Simulation summary

At the PBEsol+D3(BJ) level, B1 AgCl (+0.5% (001) biaxial strain) shows an average volume per atom of 19.8 Å³/atom. When unstrained AgCl (Fm-3m) is measured, the volume is 21.33 Å³/atom (diffraction).

According to PBE, Ba$_{2}$O$_{6}$ReTl (Fm$\bar{3}$m) has an average volume per atom of 17.7 Å³/atom.

According to PBE, CoFePd$_{4}$ (Pnma) has an average volume per atom of 14.2 Å³/atom.

According to PBEsol, WTaGe2Si2 (P4/mmm) has an average volume per atom of 14.6 Å³/atom.

According to SevenNet-l3i5 (machine-learned potential), Al2PAs (P3m1) has an average volume per atom of 22.0 Å³/atom.

According to GFN1-xTB (tight binding), Si$_{2}$Sn (P3m1) has an average volume per atom of 25.2 Å³/atom.

According to PET-OMAD-S (machine-learned potential), AgI (Fm$\bar{3}$m) has an average volume per atom of 26.8 Å³/atom. Experiment gives AgI (P6mm) a volume of 34.45 Å³/atom (diffraction).

According to LDA, PtSe$_{2}$ (P6$_{3}$/mmc) has an average volume per atom of 19.8 Å³/atom. In the lab, PtSe2 (P-3m1) shows a volume of 20.18 Å³/atom (diffraction).

According to PBEsol, In$_{2}$Se$_{4}$Sn (I$\bar{4}$m2) has an average volume per atom of 25.6 Å³/atom.

According to r2SCAN, B$_{2}$InN$_{3}$ (Cmc2$_{1}$) (+1.5% (100) biaxial strain) has an average volume per atom of 8.5 Å³/atom.

According to r2SCAN+D3(BJ), HfS$_{3}$Se$_{7}$Ti$_{4}$ (P3m1) (+1.2% (0001) biaxial strain) has an average volume per atom of 22.0 Å³/atom.

At the PBEsol level, AuS (P6$_{3}$mc) shows an average volume per atom of 21.3 Å³/atom.

At the WC level, HgO$_{4}$S (F$\bar{4}$3m) shows an average volume per atom of 25.5 Å³/atom. In the lab, HgO4S (Pmn21) shows a volume of 12.59 Å³/atom (diffraction).

At the PBEsol level, Ge$_{3}$SiSn$_{4}$ (P3m1) shows an average volume per atom of 28.1 Å³/atom.

At the SevenNet-0 (machine-learned potential) level, C$_{2}$Hf$_{3}$Mo$_{3}$N$_{4}$ (P$\bar{3}$m1) (external pressure of 5 GPa) shows an average volume per atom of 11.2 Å³/atom.

According to PET-OMAD-S (machine-learned potential), GeNi$_{6}$Si (P4/mmm) (-2% (001) biaxial strain) has an average volume per atom of 10.4 Å³/atom.

According to PBE+U, Ag$_{3}$CrO$_{8}$Ti$_{3}$ (R$\bar{3}$m) has an average volume per atom of 14.7 Å³/atom.

At the PBE level, CuO (P4$_{2}$/mmc) shows an average volume per atom of 11.2 Å³/atom. Experiment gives CuO (C2/c) a volume of 10.13 Å³/atom (diffraction).

According to PBE, PtCu3 (Pm-3m) has an average volume per atom of 13.0 Å³/atom.

According to EAM (force field), CuNi (Pm$\bar{3}$m) has an average volume per atom of 12.1 Å³/atom.

At the PBEsol level, Si$_{3}$Sn (R3m) (+4.5% (0001) biaxial strain) shows an average volume per atom of 25.0 Å³/atom.

According to PBEsol, BaHf$_{2}$O$_{6}$Sr (P4/mmm) has an average volume per atom of 14.0 Å³/atom.

According to PET-OMat-S (machine-learned potential), Ga$_{5}$InN$_{6}$ (Cm) (-2% (001) biaxial strain) has an average volume per atom of 12.1 Å³/atom.

At the PBE level, Al$_{2}$NbNi (I$\bar{4}$m2) shows an average volume per atom of 14.8 Å³/atom.